Calculated properties

Calculations on Mn3NiCu2Al6 (P2/m) (at 6 GPa) with SevenNet-0 (machine-learned potential) yield a mean atomic volume of 12.3 Å³ per atom.
Calculations on Pb2Si6CGe7 (P3m1) with GGA-PBEsol yield a mean atomic volume of 21.8 Å³ per atom.
Calculations on zinc-blende carborundum (-1% biaxial strain parallel to (001)) with PBE+D3 yield a mean atomic volume of 10.3 Å³ per atom. When unstrained SiC (F-43m) is measured, the volume is 10.35 Å³/atom (diffraction).
Calculations on Ca4CCl4 (I4/mmm) with GGA-PBEsol yield a mean atomic volume of 21.1 Å³ per atom.
With PET-OMat-S+D3(BJ) (machine-learned potential), we obtain for GaAl6As7 (I-4m2) a mean atomic volume of 22.8 Å³ per atom.
With SevenNet-l3i5 (machine-learned potential), we obtain for ZnHf2O5 (Cmcm) a mean atomic volume of 13.7 Å³ per atom.
Calculations on AgCuAl2 (R3m) (+1% biaxial strain parallel to (11-20)) with EAM (force field) yield a mean atomic volume of 15.8 Å³ per atom.
With rSCAN, we obtain for SnGeSe2 (P4/mmm) a mean atomic volume of 24.8 Å³ per atom.
With PET-MAD-S 1.6 (machine-learned potential), we obtain for K2SnBr3I3 (Fmm2) a mean atomic volume of 37.9 Å³ per atom.
Calculations on WMoS4 (P-3m1) (+1.5% biaxial strain parallel to (0001)) with MACE-MPA-0+D3(BJ) (machine-learned potential) yield a mean atomic volume of 18.3 Å³ per atom.
Calculations on IrCo (R-3m) (-1.5% biaxial strain in the (0001) plane) with SevenNet-l3i5 (machine-learned potential) (remark: not the ground state) yield a mean atomic volume of 12.5 Å³ per atom.
With GGA-PBEsol, we obtain for ScAlN2 (P-4m2) a mean atomic volume of 12.4 Å³ per atom.